Calculated properties

* tetragonal Ti<sub>2</sub>Ag (I4/mmm): r²SCAN formation energy -0.1 eV/atom [experimental value: formation enthalpy = -6.901 kJ/mol (powder, direct synthesis calorimetry)]